Computed values

At the DFT-PBE level, wurtzite InSb in P63mc (remark: without LO-TO splitting) shows a highest Γ-point phonon frequency of 168 cm^-1. As measured, InSb (zinc blende, F-43m) has a highest zone-centre phonon of 180 cm⁻¹ (Raman spectroscopy).
At the DFT-r2SCAN level, tetragonal SiGe in I-4m2, tetragonal (uniaxial [110] strain of +3%, laterally clamped) (remark: without LO-TO splitting) shows a highest Γ-point phonon frequency of 464 cm^-1. In experiments on Si0.5Ge0.5 (diamond-type random alloy, Fd-3m), the highest zone-centre phonon is 490 cm⁻¹ (film, 300 K, Raman scattering).
According to DFT-PBEsol, trigonal cesium hexafluorotitanate (Cs2TiF6) in P-3m1, trigonal (biaxially strained by -1.5% in the (0001) plane) (remark: without LO-TO splitting) has a highest Γ-point phonon frequency of 580 cm^-1.
According to DFT-PBEsol, trigonal Zn2PI in P3m1, trigonal (remark: without LO-TO splitting) has a highest Γ-point phonon frequency of 352 cm^-1.
At the DFT-r2SCAN level, KTlBr2 in P-3m1 (remark: without LO-TO splitting) shows a highest Γ-point phonon frequency of 129 cm^-1.
According to rev-vdW-DF2, trigonal ZrPtS2Se2 in P3m1, trigonal (remark: without LO-TO splitting) has a highest Γ-point phonon frequency of 311 cm^-1.
At the PET-OMAD-S+D3(BJ) (machine-learned potential) level, CuAu-ordered InGaP2 in P-4m2 (remark: without LO-TO splitting) shows a highest Γ-point phonon frequency of 345 cm^-1. In the lab, InGaP2 (alloy, F-43m) shows a highest zone-centre phonon of 372 cm⁻¹ (infrared transmission).
According to DFT-PBEsol, cubic WAg in Pm-3m, cubic (remark: without LO-TO splitting) has a highest Γ-point phonon frequency of 159 cm^-1.
At the MACE-MPA-0 (machine-learned potential) level, monoclinic ZrTi3O8 in P2, monoclinic (under an applied pressure of 10 GPa) (remark: without LO-TO splitting) shows a highest Γ-point phonon frequency of 812 cm^-1.
At the PET-MAD-S 1.6 (machine-learned potential) level, Ge3CdS2Te2 in P4/mmm (remark: without LO-TO splitting) shows a highest Γ-point phonon frequency of 203 cm^-1.
According to CHGNet 0.3.0 (machine-learned potential), cubic indium nitride (InN) in Pa-3, cubic (remark: without LO-TO splitting) has a highest Γ-point phonon frequency of 460 cm^-1. Experimentally, InN (F-43m) has a highest zone-centre phonon of 457 cm⁻¹ (film, Raman scattering).
At the DFT-PBEsol level, V2CSi in R-3m (on the lattice of Nb2CSi) (remark: without LO-TO splitting) shows a highest Γ-point phonon frequency of 623 cm^-1.
At the MACE-MPA-0 (machine-learned potential) level, orthorhombic CdB4Ge in Pmmm, orthorhombic (remark: doubtful: it relaxed to a cell whose proportions differ from the given one's by over 8%; without LO-TO splitting) shows a highest Γ-point phonon frequency of 541 cm^-1.
At the PET-OMat-S (machine-learned potential) level, orthorhombic Mg6AgSb in Amm2, orthorhombic (remark: without LO-TO splitting) shows a highest Γ-point phonon frequency of 259 cm^-1.
At the DFT-PBEsol level, monoclinic copper diphosphide (CuP2) in P21/c, monoclinic (uniaxial strain ε = +0.8% along [010]) (remark: without LO-TO splitting) shows a highest Γ-point phonon frequency of 486 cm^-1. Measurements on CuP2 (monoclinic, P21/c) find a highest zone-centre phonon of 496 cm⁻¹ (film, 300 K, Raman).
According to MACE-MPA-0+D3(BJ) (machine-learned potential), tetragonal MgZnTe2 in P-4m2, tetragonal (remark: without LO-TO splitting) has a highest Γ-point phonon frequency of 266 cm^-1.